Within MACE-MPA-0 (machine-learned potential), H$_{4}$InTh$_{2}$ [I4/mcm, No. 140] is found to have a bulk modulus of 100 GPa.
A nanosheet of AlGe$_{2}$S$_{5}$Sb was studied in DFT-PBEsol (remark: doubtful), where its electron affinity equals 4.22 eV.
Hf$_{3}$O$_{8}$Sn [Pmm2, No. 25] was studied in DFT (LDA), where its volume equals 10.7 Å³ per atom.
Ta6VC7 [Immm] was studied in DFT-PBEsol, where its density of states within about 0.4 eV of the Fermi level equals 0.374 states/eV per atom.
Within DFT-PBEsol, STe$_{3}$Zn$_{4}$ [P$\bar{4}$3m, No. 215] (ε$_{biax}$ = -2.4% in the (001) plane) (remark: doubtful) is found to have a mean electron effective mass of 0.25 electron masses.
Within r2SCAN+rVV10, Co$_{2}$NiRuSi$_{8}$ [Cm, No. 8] ([010]–[001] shear strain: +0.75%) is found to have a theoretical band gap of 0.00 eV.
GeS$_{4}$Si [I$\bar{4}$, No. 82] (under uniaxial strain of +2.4% in the [110] direction) was studied in DFT-PBE, where its mean electron effective mass equals 1.24 electron masses.
Lu2IrNi [Fm-3m] was studied in DFT-PBEsol, where its volume equals 17.8 Å³ per atom.
Within DFT (r2SCAN), Cd$_{2}$Se$_{3}$TeZn$_{2}$ [Cm, No. 8] (ε$_{biax}$ = -4.5% in the (001) plane) is found to have a longest distance from Zn to its first shell of neighbours of 2.599 Å and a strain normal to the (001) plane of 4.627 %.
Within DFT (LDA), ferroelectric lithium tantalate [R3c, No. 161] is found to have a formation energy of -3.22 eV per atom. In the lab, it shows a formation enthalpy of -1416 kJ/mol (rhombohedral, powder, 298 K, oxide melt solution calorimetry with thermochemical cycle).
Within DFT (LDA), InN$_{2}$Sc [P3m1, No. 156] is found to have a hole mass (harmonic mean over directions) of 0.603 m_e.
Within DFT (LDA), anhydrite (CaSO4) [Cmcm] (-1.5% biaxial strain in the (010) plane) is found to have an energy relative to the unstrained cell of 3.012 meV/atom and a mean in-plane stress, positive in tension of -2.752 GPa.
BaCoF$_{7}$In [C2/c, No. 15] was studied in PBE+U, where its lattice constant a equals 9.777 Å, its lattice constant b equals 9.756 Å, its lattice constant c equals 7.869 Å and its β of the conventional cell equals 127.8 °.
C$_{4}$TaTi$_{3}$ [P$\bar{4}$3m, No. 215] was studied in PET-OMat-S (machine-learned potential), where its lowest optical phonon at the zone centre (negative if imaginary) equals 169.4 cm⁻¹.
Al$_{3}$Cu$_{3}$Ni$_{2}$ [P4mm, No. 99] was studied in DFT-PBEsol, where its lattice constant a equals 3.058 Å, its lattice constant c equals 10.46 Å, its density equals 6.607 g/cm³ and its mean distance to the nearest neighbour equals 2.462 Å.
Within rigid-ion Morse (force field), BST50 (BaSrTi$_{2}$O$_{6}$) [P4/mmm, No. 123] (at a pressure of 6 GPa) is found to have a volume of 12.0 Å³ per atom.
bcc silver was studied in DFT-PBE (remark: doubtful), where its density of states within about 0.2 eV of the Fermi level equals 0.275 states/eV per atom.
alpha-Si3N4 [P31c] was studied in DFT-PBEsol, where its formation energy equals -1.26 eV per atom. In experiments on it, the formation enthalpy is -828.9 kJ/mol (α).
MoN$_{2}$V [P$\bar{3}$m1, No. 164] (ε$_{biax}$ = +1.2% in the (0001) plane) was studied in MACE-MPA-0 (machine-learned potential), where its volume equals 9.7 Å³ per atom.
Within DFT (r2SCAN), C$_{8}$PbSi$_{7}$ [Pm, No. 6] is found to have a mean electron effective mass of 0.27 electron masses.
SiTa [Cmmm, No. 65] was studied in DFT-PBE (remark: without LO-TO splitting), where its highest zone-center phonon frequency equals 385 cm⁻¹.
Al$_{3}$As$_{5}$GaIn [R3m, No. 160] (+1.5% biaxial (0001) strain at constant perpendicular cell length) was studied in PET-MAD-S 1.6 (machine-learned potential), where its energy relative to the unstrained cell equals 5.111 meV/atom and its mean in-plane stress, positive in tension equals 2.224 GPa.
Within DFT-PBEsol, As$_{3}$Ba$_{5}$H [P6$_{3}$/mcm, No. 193] is found to have a formation energy of -1.01 eV per atom.
MgZnO2 [Pm] (+1.5% shear strain between [001] and [010]) was studied in rigid-ion Morse (force field), where its energy relative to the unstrained cell equals 0.245 meV/atom and its shear stress equals 0.440 GPa.
Al$_{2}$Ca$_{3}$N$_{4}$ [C2/c, No. 15] (under uniaxial strain of -1% in the [001] direction) was studied in DFT-PBE, where its theoretical band gap equals 2.49 eV.
Zn2SSe [P3m1] (-1.5% uniaxial strain along [11-20]) was studied in PET-OMat-S (machine-learned potential), where its volume equals 21.8 Å³ per atom.
AlAuCs$_{2}$I$_{6}$ [P4/mmm, No. 123] was studied in DFT (r2SCAN), where its formation energy equals -1.10 eV per atom.
MoReSSe3 [P3m1] was studied in PBE+D3(BJ), where its lattice constant a equals 3.245 Å, its lattice constant c equals 12.45 Å, its density equals 8.063 g/cm³, its mean distance to the nearest neighbour equals 2.479 Å, its shortest distance from Re to its first shell of neighbours equals 2.373 Å and its longest distance from Re to its first shell of neighbours equals 2.557 Å.
rock-salt CdS [Fm-3m] was studied in DFT (LDA), where its formation energy equals -0.60 eV per atom. Experiment gives CdS (greenockite, P63mc) a formation enthalpy of -161.9 kJ/mol (298.15 K).
Within DFT-PBEsol, a sheet of CrTe2 (+1.6% uniaxial strain along a shortest lattice vector) is found to have a work function of 5.10 eV.
Within r2SCAN+D3(BJ), Mo2Se3Te [P-6m2] (P3m1 order with 15% unlike pairs) is found to have a volume of 21.6 Å³ per atom.
Li$_{2}$NbO$_{6}$Ta [R3, No. 146] (at a pressure of 1.5 GPa) was studied in DFT-PBEsol, where its change in volume equals -1.169 %.